First-principles data

| Formula | Symmetry | Case | lab value | Functional | Result |
|---|---|---|---|---|---|
| triclinic C34H44 | P-1, triclinic | P = 1.5 GPa | C34H44 (P-1): a = 5.392, b = 8.66, c = 15.19 Å (single crystal, 223.2 K, single-crystal X-ray diffraction, on the paper's own axes) | HSE06+D3 | a 5.183 Å; b-axis length 8.169 Å; unit cell dimension c 14.44 Å; density 1.284 g/cm³; average nearest-neighbour interatomic distance 1.127 Å; distance from hydrogen to the closest atom in its first coordination shell 1.078 Å |
| tetragonal Co3Ni2 | P4/mmm, tetragonal | (110) in-plane biaxial strain of +2.25% | - | PBEsol | a 2.429 Å; unit cell dimension c 17.97 Å; density 9.229 g/cm³; average nearest-neighbour interatomic distance 2.429 Å; distance from cobalt to the closest atom in its first coordination shell 2.429 Å; distance from Co to its farthest first-shell neighbor 2.526 Å |
| trigonal NaLiSc2S4 | P3m1, trigonal | P = 4 GPa | - | HSE06 | a 3.643 Å; unit cell dimension c 25.18 Å; density 2.846 g/cm³; average nearest-neighbour interatomic distance 2.586 Å; distance from scandium to the closest atom in its first coordination shell 2.548 Å; distance from Sc to its farthest first-shell neighbor 2.561 Å |
| rhombohedral Y5C | R-3m, rhombohedral | uniaxially strained by +2.4% along [1-100] | - | r2SCAN | a 3.660 Å; unit cell dimension c 45.32 Å; density 4.398 g/cm³; average nearest-neighbour interatomic distance 3.022 Å; distance from carbon to the closest atom in its first coordination shell 2.476 Å; distance from C to its farthest first-shell neighbor 2.517 Å |